crystal, symmetry, case, functional, remark, result, experiment
monoclinic PtSSe, P21/m, "2D form, 3 layers", GGA-PBE, -, electron affinity χ 4.59 eV, -
cubic ordered Na0.25Li0.75I, Pm-3m, -, LDA (VWN), doubtful, hole effective mass m_h* harmonically averaged over directions 0.690 m_0, -
orthorhombic In5GaAl2Sb8, Imm2, -, LDA, -, mixing enthalpy with respect to Amm2 Ga3AlSb4 and Amm2 In3AlSb4 3.310 meV atom⁻¹, -
tetragonal NiIr (110) surface, P4/mmm, 3.8 Å film, GGA-PBE, -, density of states within about 0.2 eV of the Fermi energy 1.797 states/eV per atom, -
hexagonal BaPtSb, P-6m2, -, r²SCAN, doubtful, density of states within about 0.4 eV of the Fermi energy 0.518 states/eV per atom, -
Ge3Si3C2, P3m1, "Sn substituting for Ge (next to 1 Ge and 3 Si), 1 in 12", r²SCAN, -, "unit cell dimension a 3.553 angstrom; c 11.98 angstrom; ⟨d_NN⟩ (dopant site, 4-fold coordination) 2.459 angstrom; volume change per atom 1.689 %", -
tetragonal HfO2 (100) surface, P42/nmc, 8.8 Å film, r²SCAN, -, surface energy σ 1.75 J/m^2, -
BaSrZr2O6, I-42m, -, GGA-PBE, doubtful, E_form -3.31 eV/atom, -
orthorhombic Zr2N2O (001) surface, Pnma, 8.4 Å film, GGA-PBEsol, -, ionization energy 5.43 eV, -
tetragonal Sr5Si2Se, P4/mmm, "La_Sr defect (4-fold site), 20% La", GGA-PBEsol, -, density of states within about 0.4 eV of the Fermi energy 0.698 states/eV per atom, -
monoclinic TaNSe, P21/c, -, GGA-PBEsol, -, volume 14.3 Å3/atom, -
trigonal ordered Sn0.25Si0.75C (11-20) surface, P3m1, 6.4 Å film, HSE, -, computed minimum vertical band gap 1.700 eV, -
2H-SiC (10-10) surface, P63mc, "8.0 Å film, hydrogen-capped", r2SCAN+rVV10, -, ionization energy 5.19 eV, -
orthorhombic Ca2AgGa (010) surface, Amm2, 8.2 Å film, GGA-PBE, -, computed bandgap 0.00 eV, -
trigonal InBNSb, P3m1, under -1.2% of biaxial strain in the (0001) plane (on the ordered crystal's own axes), r²SCAN, -, density of states within about 0.4 eV of the Fermi energy 0.120 states/eV per atom, -
cubic PdAs2, Pa-3, "O_i^× defect, 24-atom cell, Pd-rich", LDA, doubtful, energy of formation -0.08 eV, -
CuH2, P42/mnm, -, LDA, -, density of states within about 0.2 eV of the Fermi energy 0.160 states/eV per atom, -
hexagonal KCaCO3F (11-20) surface, P-6m2, 7.7 Å film, HSE, -, electron affinity χ 1.60 eV, -
orthorhombic Ge2N2O (010) surface, Cmc21, 5.8 Å film, GGA-PBE, -, computed bandgap 1.50 eV, -
trigonal Na2PdC2, P-3m1, "Pd_Na^× defect, under -2% of biaxial strain in the (0001) plane (on the ordered crystal's own axes), 30-atom cell", PBE0, doubtful, computed widest DOS gap near the Fermi level E_F 1.151 eV; net spin magnetisation per cell 1 μ_B, "undoped Na2PdC2 (P-3m1): smallest direct gap = 2.09 eV (powder, diffuse reflectance)"
monoclinic Be2Zn6S6TeSe, Pm, -, HSE, -, computed bandgap 2.01 eV, -
monoclinic TiGeSi (001) surface, C2/c, 10.8 Å film, GGA-PBE, -, WF 3.93 eV, -
HfTiN2, P-3m1, "(10-10) surface, 5.3 Å film", GGA-PBE, -, density of states within about 0.2 eV of the Fermi energy 0.302 states/eV per atom, -
monoclinic W4As4IBr3, Pm, -, r2SCAN+D3(BJ), -, density of states within about 0.4 eV of the Fermi energy 0.398 states/eV per atom; mixing enthalpy with respect to Pm WAsI and Pm WAsBr 8.620 meV atom⁻¹, -
GeSiN2O, Cm, "neutral O vacancy (next to 2 Ge), 30-atom cell", HSE06@PBE, -, computed widest DOS gap near the Fermi level E_F 4.153 eV; computed HOMO-LUMO gap 4.153 eV, -
montroydite (HgO), Pnma, "Br substituting for O, 1 in 16", LDA, doubtful: it includes the strain energy of another functional's geometry, substitution energy 2.21 eV, -
tetragonal TlInSe2, I4/mcm, -, rev-vdW-DF2, -, volume 28.8 Å3/atom, volume = 27.77 Å³/atom (diffraction)
monoclinic Rb2GeSe3, C2/m, "I_Se defect (site 1 of 3), 16.7% I", GGA-PBE, doubtful, net spin magnetisation per cell 0.447 μ_B; largest on-site spin moment 0.085 μ_B, -
Ge2P2Te, P-3m1, "sheet, 1 layer", LDA, doubtful: it includes the strain energy of another functional's geometry, E_form 0.20 eV/atom, -
rhombohedral CuBiO3, R-3c, -, GGA-PBE, -, calculated density 7.778 g cm⁻³; mean nearest-neighbour distance 1.965 angstrom; unit cell dimension a 5.580 angstrom; c 15.22 angstrom; average distance from Cu to its 3 nearest neighbors 1.896 angstrom, -
AlSnN2H, P-6m2, "neutral Al-on-Sn antisite, 30-atom cell", GGA-PBE, doubtful, net spin magnetisation per cell 0.375 μ_B; largest on-site spin moment 0.025 μ_B, -
GeS, R3m, -, rev-vdW-DF2, -, volume 21.1 Å3/atom, GeS (Pnma): volume = 20.48 Å³/atom (diffraction)